First-principles data

orthorhombic RhGa₃P₂ [Cmc2₁, No. 36], without spin polarization / r²SCAN+rVV10 / enthalpy of formation: -0.54 eV per atom
orthorhombic IrSiP [Pmn2₁, No. 31] / DFT-HSE06 / calculated direct band gap: 1.15 eV / calculated band gap in the presence of spin-orbit coupling: 0.43 eV
(110) triclinic AgSbSe surface [P1̄, No. 2] / r²SCAN+rVV10 (remark: perhaps lowered by a distortion) / surface energy σ: 0.47 J/m^2
triclinic Li₃WO₅H [P1, No. 1] / a learned potential, on a structure that the potential relaxed and DFT didn't / volume after relaxation with a machine-learning interatomic potential instead of DFT: 9.08 A^3/atom / ΔEf with both energy and relaxation from an ML potential instead of DFT: -2.186 eV per atom / energy relative to competing phases from a machine-learning potential, on a geometry optimized with the potential but not with DFT: 34 meV atom⁻¹
CoF2 [P42/mnm] / DFT-HSE06 / cell volume per atom: 11.8 A^3/atom; vs expt.: volume = 11.68 Å³/atom (293 K, diffraction)
trigonal Sc₂CHF [P3̄m1, No. 164] / r²SCAN+rVV10 / cell volume per atom: 11.4 A^3/atom
BaV2O2F8 [I-42d] / DFT-HSE06 / cell volume per atom: 32.9 A^3/atom
NbFe2B4 [Immm] / DFT-r2SCAN / cell volume per atom: 8.7 A^3/atom
Au2SbI [I41/amd] / r²SCAN+rVV10 / density ρ: 9.15 g/cm^3 / decomposition energy (negative if stable): 117 meV atom⁻¹ / cohesive energy: 2.99 eV per atom
monoclinic Y₄Rh₇Ge₆ [C2/m, No. 12] / DFT-r2SCAN / enthalpy of formation: -0.94 eV per atom
triclinic VO₂F (vanadium dioxyfluoride) [P1, No. 1] / r²SCANh / calculated E_gap: 3.03 eV
Ca2Ru2O7 [Ima2] / DFT-r2SCAN / energy gain of the lowest magnetic state found (collinear or noncollinear) over the trial's own order: 0.0 meV per magnetic atom / frozen-geometry noncollinear (NCL) energy gain: 0.0 meV per magnetic atom / noncollinear (NCL) energy gain ΔE vs. the lowest collinear (CL) state: 0.0 meV per magnetic atom / energy gain of noncoplanar order over the lowest coplanar or collinear state: 0.0 meV per magnetic atom / energy of the FM state above the lowest magnetic order (collinear or noncollinear): 125 meV per magnetic atom / magnetisation with non-collinear order allowed: 0.00 T